formula & symmetry & case & expt. & functional & V/N [Å^3/atom] \\
\hline
MgCrH6 & R-3 & - & - & GGA-PBEsol & 6 \\
AlCuV & P4/nmm & - & - & PET-OMAD-S (machine-learned potential) & 13 \\
Cu$_2$InLuTe$_4$ & P2/m & - & - & PET-OMat-S (machine-learned potential) & 28 \\
MnLaO$_3$ & Pm$\bar{3}$m & - & MnLaO3 (Pnma): volume 12.24 Å³/atom (diffraction) & r²SCAN & 12 \\
SnCuLa$_3$Se$_7$ & P6$_3$ & (0001) biaxial strain, ε = -1% & - & PET-OMAD-S (machine-learned potential) & 26 \\
SnSi$_8$C & R3m & uniaxial strain ε = -0.8% along [11$\bar{2}$0] & - & HSEsol & 19 \\
Ni$_3$Ti & Pmmn & - & Ni3Ti (P63/mmc): volume 11.67 Å³/atom (diffraction) & DFT-LDA & 11 \\
tetragonal Mo2B & I4/mcm & - & volume 12.15 Å³/atom (diffraction) & MACE-MPA-0 (machine-learned potential) & 12 \\